{"compound": "AgCl5Mg2", "space_group": "Cmcm", "method": "LDA", "formation energy [eV per atom]": -1.6}
{"compound": "Al3Mn4Ti2", "space_group": "P-3m1", "method": "PBEsol", "formation energy [eV per atom]": -0.3}
{"compound": "NbRuIrCu", "space_group": "Pmmm", "method": "r²SCAN", "formation energy [eV per atom]": -0.3}
{"compound": "PoY", "space_group": "P63/mmc", "method": "N12", "formation energy [eV per atom]": -0.8}
{"compound": "Mg2Hg2SSe3", "space_group": "P3m1", "method": "r²SCAN", "formation energy [eV per atom]": -0.8}
{"compound": "ordered NaTlAs0.75P0.25", "space_group": "P1", "method": "LDA", "remark": "doubtful: it includes the strain energy of another functional's geometry", "formation energy [eV per atom]": -0.1}
{"compound": "AsLuO6Sr2", "space_group": "C2/m", "method": "revTPSS", "remark": "doubtful: it includes the strain energy of another functional's geometry", "formation energy [eV per atom]": -2.7}
{"compound": "CoIn2O6Sr2", "space_group": "C2/m", "method": "WC", "remark": "doubtful: it includes the strain energy of another functional's geometry", "formation energy [eV per atom]": -1.6}
{"compound": "Co4NiRu3", "space_group": "Pm", "method": "SOGGA", "remark": "doubtful: it includes the strain energy of another functional's geometry", "formation energy [eV per atom]": 0.1}
{"compound": "MnCoCd2", "space_group": "P4/mmm", "method": "HSE06", "remark": "doubtful", "formation energy [eV per atom]": 0.0}
{"compound": "ordered Mg0.5Hg0.5S", "space_group": "P3m1", "method": "RPA@r2SCAN", "remark": "doubtful: it includes the strain energy of another functional's geometry", "formation energy [eV per atom]": -1.0}
{"compound": "Cd2SnGeP4", "space_group": "P1", "method": "r²SCAN", "remark": "doubtful: it includes the strain energy of another functional's geometry", "formation energy [eV per atom]": -0.1}
{"compound": "O8SiTi2Zr", "space_group": "P422", "method": "PBEsol", "formation energy [eV per atom]": -2.8}
{"compound": "Hf2La2O9Si", "space_group": "C2/m", "method": "SCAN", "remark": "doubtful: it includes the strain energy of another functional's geometry", "formation energy [eV per atom]": -3.8}
{"compound": "Ba3N3W", "space_group": "Cmcm", "method": "r²SCAN", "formation energy [eV per atom]": -0.9}
{"compound": "ClLa2O4Sm", "space_group": "P4/mmm", "method": "r²SCAN", "formation energy [eV per atom]": -3.5}
{"compound": "Na3O4P", "space_group": "Pnma", "method": "PBEsol", "formation energy [eV per atom]": -2.2, "lab value": "Na3O4P (P-421c): formation enthalpy = -460 kcal/mol (298 K)"}
{"compound": "AgAlSe2", "space_group": "R3m", "method": "PBEsol+D3(BJ)", "formation energy [eV per atom]": -0.3}
{"compound": "LiHfIrSi", "space_group": "F-43m", "method": "r²SCAN", "formation energy [eV per atom]": -0.9}
{"compound": "In2O4SiZn", "space_group": "C2/m", "method": "PBEsol", "formation energy [eV per atom]": -1.6}
{"compound": "C2H6IAs", "space_group": "Pbca", "method": "rVV10", "formation energy [eV per atom]": -0.2}
{"compound": "Al5Ir4Mn", "space_group": "P4/mmm", "method": "SevenNet-0 (machine-learned potential)", "formation energy [eV per atom]": -0.9}
{"compound": "Hf2PdSbTi4", "space_group": "Pm", "method": "AM05", "remark": "doubtful: it includes the strain energy of another functional's geometry", "formation energy [eV per atom]": -0.4}
{"compound": "Zn2GeAs3", "space_group": "Cm", "method": "HSE06", "remark": "doubtful: it includes the strain energy of another functional's geometry", "formation energy [eV per atom]": -0.2}
{"compound": "ordered Sr0.5Ca0.5Sn2", "space_group": "P2/m", "method": "r²SCAN", "formation energy [eV per atom]": -0.5}
{"compound": "Al3Pt5", "space_group": "Cmmm", "method": "TM", "remark": "doubtful: it includes the strain energy of another functional's geometry", "formation energy [eV per atom]": -0.9, "lab value": "Al3Pt5 (Pbam): formation enthalpy = -704 kJ/mol (quoted from the de Boer and Pretorius compilations)"}
{"compound": "GaLi2MnSe4", "space_group": "P2/m", "method": "PBEsol", "formation energy [eV per atom]": -0.7}
{"compound": "Co12Mo2TaW", "space_group": "P-6m2", "method": "PET-OMat-S (machine-learned potential)", "formation energy [eV per atom]": -0.1}
{"compound": "La2YAlO6", "space_group": "I4/m", "method": "MACE-MPA-0 (machine-learned potential)", "formation energy [eV per atom]": -3.4}
{"compound": "CsPuCO5", "space_group": "P63/mmc", "method": "r²SCAN", "formation energy [eV per atom]": -2.5}
{"compound": "SrMg2Ag4", "space_group": "I4/mmm", "method": "HSE06", "remark": "doubtful: it includes the strain energy of another functional's geometry", "formation energy [eV per atom]": -0.2}
{"compound": "AsBiGaLa", "space_group": "C2221", "method": "r²SCAN", "formation energy [eV per atom]": -0.8}